Simulation summary

Ti₂Ni [Fd3̄m], uniaxial [001] strain of -1.2% by MEAM (force field) -> V/N 15 Å^3/atom; vs measured: unstrained Ti2Ni (Fd-3m): volume 14.94 Å³/atom (diffraction)
SrCaF4 [Fd-3m] by LDA -> V/N 14 Å^3/atom
boron nitride [Fmm2] by LDA -> V/N 9 Å^3/atom; vs measured: BN (F-43m): volume 5.91 Å³/atom (diffraction)
Zr₃SiO₈ [R3̄m] by PET-OMat-S+D3(BJ) (machine-learned potential) -> V/N 11 Å^3/atom
MgCdZnO₃ [P3m1], uniaxial [11̄00] strain of +0.75% by CHGNet 0.3.0 (machine-learned potential) -> V/N 11 Å^3/atom
PbRu₂ZrO₆ [P4/mmm] by MACE-MPA-0 (machine-learned potential) -> V/N 12 Å^3/atom
CsVBr₃ [P6₃/mmc], (101̄0)-plane biaxial strain: +3% by PBEsol (remark: not the ground state) -> V/N 32 Å^3/atom; vs measured: unstrained CsVBr3 (P63/mmc): volume 31.36 Å³/atom (diffraction)
GeSi2O6 [C2] by r2SCAN -> V/N 13 Å^3/atom
MgHfSi2O7 [C2], +1.2% biaxial strain in the (010) plane by r2SCAN+D3(BJ)-ATM -> V/N 12 Å^3/atom
KSrCO₃F [P6̄m2], uniaxial [0001] strain of +0.75% by PET-MAD-S 1.6+D3(BJ) (machine-learned potential) -> V/N 16 Å^3/atom; vs measured: unstrained KSrCO3F (P-6m2): volume 16.07 Å³/atom (293 K, diffraction)
Na3ScF6 [Fm-3m] by PBEsol -> V/N 14 Å^3/atom; vs measured: Na3ScF6 (P21/c): volume 13.20 Å³/atom (diffraction)
CdSnO₂ [Imma] by PBE+D3(BJ) -> V/N 17 Å^3/atom
GaIn5N6 [P3m1] by SevenNet-0 (machine-learned potential) -> V/N 15 Å^3/atom
InGa₆AlN₈ [P4̄2m], (001)-plane biaxial strain: +2.4% by MACE-MPA-0+D3(BJ) (machine-learned potential) -> V/N 12 Å^3/atom
α-silicon nitride by SevenNet-0+D3(BJ) (machine-learned potential) -> V/N 10 Å^3/atom; vs measured: volume 10.49 Å³/atom (diffraction)
BaAl₄ [I4/mmm], external pressure of 4 GPa by SCAN -> V/N 22 Å^3/atom